Within PBEsol, monoclinic YSc₂AlN₄ in Cm, monoclinic (ε_biax = -1.5% in the (100) plane) is found to have a mean atomic volume of 11 Å³/atom.
trigonal Co₅Pd in P3̄m1, trigonal ([11̄00] axis strained uniaxially by -2.4%) was studied in MACE-MPA-0 (machine-learned potential), where its mean atomic volume equals 12 Å³/atom.
In experiments on TlGaTe2 (I4/mcm), the volume is 30.48 Å³/atom (diffraction). Within r2SCAN, tetragonal TlGaTe₂ in I4/mcm, tetragonal is found to have a mean atomic volume of 32 Å³/atom.
Experiment gives unstrained Li2AuGe (F-43m) a volume of 14.68 Å³/atom (diffraction). cubic Li₂AuGe in F4̄3m, cubic ([001] axis strained uniaxially by -0.8%) was studied in PBEsol, where its mean atomic volume equals 14 Å³/atom.
As measured, YZn (Pm-3m) at ambient pressure has a volume of 22.56 Å³/atom (diffraction). Within r2SCAN, B2 YZn in Pm3̄m, cubic (pressure: 6 GPa) is found to have a mean atomic volume of 21 Å³/atom.
Pb2TiRuO6 in Pmm2 was studied in SevenNet-0 (machine-learned potential), where its mean atomic volume equals 13 Å³/atom.
Within PET-OMat-S+D3(BJ) (machine-learned potential), hexagonal PbZnTe₂ in P6̄m2, hexagonal is found to have a mean atomic volume of 36 Å³/atom.
tetragonal NiCo₂Al₆ in P4/mmm, tetragonal (pressure: 4 GPa) was studied in PBEsol, where its mean atomic volume equals 14 Å³/atom.
rhombohedral CsAsF₆ in R3̄, rhombohedral was studied in LDA, where its mean atomic volume equals 15 Å³/atom.
monoclinic WMoO₆ in P2₁/m, monoclinic (pressure: 4 GPa) was studied in PBEsol, where its mean atomic volume equals 14 Å³/atom.
tetragonal Hg₂PbP₂ in P4̄m2, tetragonal was studied in PET-MAD-S 1.6 (machine-learned potential), where its mean atomic volume equals 24 Å³/atom.
Within PBEsol, orthorhombic GaAl₅P₆ in Pmm2, orthorhombic is found to have a mean atomic volume of 20 Å³/atom.
Within PET-MAD-S 1.6 (machine-learned potential), tetragonal Zr₂HfCN₂ in I4/mmm, tetragonal is found to have a mean atomic volume of 12 Å³/atom.
orthorhombic Ta₃NbC₄ in Cmmm, orthorhombic ([010] axis strained uniaxially by -2%) was studied in rev-vdW-DF2, where its mean atomic volume equals 11 Å³/atom.
cubic KAlZr₂O₆ in Fm3̄m, cubic was studied in PBEsol, where its mean atomic volume equals 14 Å³/atom.
Experiment gives unstrained Ca3Mn2O7 (Cmc21) a volume of 11.10 Å³/atom (298 K, diffraction). orthorhombic Ca₃Mn₂O₇ in Cmc2₁, orthorhombic ([001] axis strained uniaxially by -1.5%) was studied in r2SCAN, where its mean atomic volume equals 11 Å³/atom.
hexagonal TaP in P6̄m2, hexagonal was studied in PBE+rVV10L, where its mean atomic volume equals 16 Å³/atom.
Within rev-vdW-DF2, PbSi3C3Sn in P3m1 (+1.6% biaxial strain in the (0001) plane) is found to have a mean atomic volume of 16 Å³/atom.
Within PBE, rhombohedral AgBiO₂ in R3̄m, rhombohedral (ε_biax = +1.5% in the (0001) plane) is found to have a mean atomic volume of 19 Å³/atom.
trigonal MgCuZn₄O₆ in P3m1, trigonal (pressure: 2 GPa) was studied in PBE, where its mean atomic volume equals 12 Å³/atom.
Within PBE, hexagonal Mn₃CuIn₁₀ in P6₃/mmc, hexagonal is found to have a mean atomic volume of 22 Å³/atom.
Within PBE+U, orthorhombic Gd₂VC₄ in Ibam, orthorhombic is found to have a mean atomic volume of 14 Å³/atom.
In the lab, CsGeI3 (R3m) shows a volume of 42.79 Å³/atom (293 K, diffraction). cubic CsGeI₃ was studied in TPSS, where its mean atomic volume equals 43 Å³/atom.
Measurements on CdV2O6 (C2/m) at ambient pressure find a volume of 12.01 Å³/atom (diffraction). cubic CdV₂O₆ in Fm3̄m, cubic (pressure: 15 GPa) was studied in LDA, where its mean atomic volume equals 10 Å³/atom.
rhombohedral MoAg in R3̄m, rhombohedral was studied in PW91, where its mean atomic volume equals 17 Å³/atom.
Zr5CuSn3 in P63/mcm (-3% uniaxial strain along [11-20]) was studied in PET-OMAD-S (machine-learned potential), where its mean atomic volume equals 20 Å³/atom.
monoclinic HfNbGe₂Si₂ in C2, monoclinic ([010] axis strained uniaxially by +0.5%) was studied in PET-OMat-S (machine-learned potential), where its mean atomic volume equals 16 Å³/atom.
monoclinic Hf₄Ti₃N₇ in C2/m, monoclinic ([010] axis strained uniaxially by +1%) was studied in PBEsol, where its mean atomic volume equals 11 Å³/atom.
monoclinic Ge₅Sn in P2/m, monoclinic (ε_biax = -1.2% in the (001) plane) was studied in GFN1-xTB (tight binding), where its mean atomic volume equals 25 Å³/atom.
orthorhombic Cs₃RbCl₄ in Cmmm, orthorhombic (ε_biax = +2% in the (001) plane) was studied in PET-OMat-S (machine-learned potential), where its mean atomic volume equals 37 Å³/atom.
In the lab, MgAu (Pm-3m) shows a volume of 17.31 Å³/atom (diffraction). CsCl-type MgAu was studied in revPBE, where its mean atomic volume equals 19 Å³/atom.
In experiments on CoSi2 (Fm-3m), the volume is 12.87 Å³/atom (diffraction). Within PET-MAD-S 1.6 (machine-learned potential), fluorite-type CoSi₂ in Fm3̄m, cubic is found to have a mean atomic volume of 12 Å³/atom.